Q: What does PET-OMATPES, in a cluster expansion on structures that the potential relaxed and DFT didn't give for CaMg2Mn2(CN2)5 (space group C2/m) (pair: Mg Mn)?
A: The antisite concentration at 1000 K from a cluster expansion fitted to a machine-learned potential is 49.8 % and the ordering energy ΔE_ord (CE trained on ML potential energies) is 0.0 meV atom⁻¹.

Q: What does r2SCAN give for Sr3AsN (space group Pnma)?
A: The compression modulus is 51 GPa.

Q: What does r2SCAN give for Yb3Ga2As2S2 (space group R-3m)?
A: The shear modulus is 47 GPa and the elastic modulus is 114 GPa.

Task: estimate the r2SCAN result for AcBi12Sc11O36 (space group #1).
Answer: shear modulus 57 GPa and elastic modulus 142 GPa

Task: estimate the r2SCAN result for Ca5Ge2Se2S5 (space group #11).
Answer: mean atomic volume 23.1 A^3/atom

Task: estimate the r2SCAN result for orthorhombic SnWO4.
Answer: compression modulus 82 GPa
In the lab, SnWO4 (Pnna) shows a bulk modulus of 73.6 GPa (synchrotron powder XRD in a diamond-anvil cell).

Q: What does r2SCAN give for Co3NiPt5 (space group Imm2)?
A: The total magnetic moment per atom is 1.00 μB per atom.

Task: estimate the r²SCAN+rVV10 result for RbHf4N5 (space group #166).
Answer: shear modulus 107 GPa and elastic modulus 270 GPa

Task: estimate the r²SCAN+rVV10 result for wurtzite BeTe.
Answer: mean atomic volume 22.6 A^3/atom

Q: What does HSE06 give for LuZnAsO (space group P4/nmm)?
A: The calculated band gap is 1.66 eV.

Task: estimate the r2SCAN result for NbGeAs (space group #129).
Answer: total magnetic moment per atom 0.00 μB per atom

Task: estimate the r2SCAN result for an Y11AgTa4O28(10-1) slab (space group #3).
Answer: E_surf 1.00 J m-2

Task: estimate the r2SCAN result for a Rh(110) slab (space group #225).
Answer: E_surf 2.66 J m-2

Task: estimate the r²SCAN+rVV10 result for a B2AsP(10-10) slab (space group #156).
Answer: E_surf 1.55 J m-2

Q: What does r2SCAN give for ordered Cu2Se0.375S0.625 (space group #3)?
A: The E_form is -0.16 eV/atom.

Task: estimate the r2SCAN result for the (100) surface of TaNbIr (space group Cmmm) (remark: on (100), C next to Nb, H to Ir and Nb).
Answer: activation barrier E_a for dissociative adsorption of CH4(g) calculated with the r2SCAN functional 0.28 eV, CH4 dissociation barrier relative to the adsorbed molecule at the r2SCAN level 0.56 eV and energy of the CH4 dissociation transition state with the r2SCAN functional 0.28 eV

Q: What does r2SCAN give for CaTe2O7 (space group #74)?
A: The calculated band gap is 1.40 eV.

Task: estimate the r2SCAN result for Cs2Cd3S4 (space group #5).
Answer: mean atomic volume 29.8 A^3/atom

Q: What does r2SCAN give for KZnGaP2 (space group #119)?
A: The calculated density is 3.56 g/cm^3, the decomposition energy (negative if stable) is 85 meV atom⁻¹ and the cohesive energy E_c is 2.87 eV/atom.

Task: estimate the r2SCAN result for KTeF5 (space group #129).
Answer: E_form -2.57 eV/atom

Task: estimate the r2SCAN result for W8C7 (space group #187).
Answer: mean atomic volume 11.0 A^3/atom

Task: estimate the HSE06 result for BeGaB3O7 (space group #20).
Answer: E_form -2.44 eV/atom

Q: What does the study of adsorption in HSE06 (starting from r²SCAN's structures) give for a Mg2ZnO3(130) slab (space group #71)?
A: The HSE06-calculated hydrogen adsorption energy ΔE_H is 1.37 eV.

Task: estimate the G0W0 from r²SCAN (with r²SCAN's spin-orbit coupling added) result for ordered Mg0.5Cd0.5S (space group #33).
Answer: calculated direct QP gap (G₀W₀+SOC) 3.94 eV and calculated G0W0+SOC direct–fundamental gap difference 0.00 eV

Task: estimate the r²SCAN+rVV10 result for the (112) surface of LiSr3AlAs2Se2 (space group P2/m).
Answer: E_vac − E_VBM 4.06 eV

Task: estimate the RPBE result for an ordered Mg0.5Cd0.5Co4B4(010) slab (space group #13) (slab: large).
Answer: RPBE-calculated carbon adsorption energy ΔE_C* 3.42 eV, RPBE-calculated oxygen adsorption energy ΔE_O* -0.44 eV and RPBE adsorption energy of C relative to that of O 3.86 eV

Q: What does r2SCAN give for Zr4InC3 (space group #194)?
A: The Wulff-averaged surface energy is 1.94 J m-2, the surface area fraction of the dominant form on the equilibrium crystal shape is 37 %, the ECS flatness is 1.01, the elongation of the equilibrium morphology is 1, the sphericity Ψ of the equilibrium particle shape is 0.90 and the formation energy of a 5-nanometer particle is -0.683 eV/atom.

Task: estimate the HSE06 result for Pb7SnTe8 (space group #225).
Answer: calculated band gap 0.73 eV

Q: What does r²SCAN+rVV10 give for a beta-Sr2SiO4(001) slab (remark: about 1.3 eV more on a face of like energy)?
A: The VBM depth below vacuum (semi-local functional) is 4.51 eV and the electron affinity at the semilocal level is -0.92 eV.

Task: estimate the r2SCAN result for W5Ge3 (space group #119).
Answer: calculated density 13.92 g/cm^3, decomposition energy (negative if stable) 277 meV atom⁻¹, cohesive energy E_c 6.16 eV/atom and DOS at the Fermi level 0.67 per eV per atom

Q: What does r2SCAN give for Mn3Si (space group #86)?
A: The calculated density is 5.79 g/cm^3, the cohesive energy E_c is 3.79 eV/atom and the DOS at the Fermi level is 0.513 per eV per atom.
As measured, Mn3Si (cubic, Fm-3m) has a density of 6.6 g/cm³.

Task: estimate the r2SCAN result for a neutral Cu vacancy in CuVS3 (space group Pmn21).
Answer: vacancy-induced change in total magnetic moment 0.00 Bohr magnetons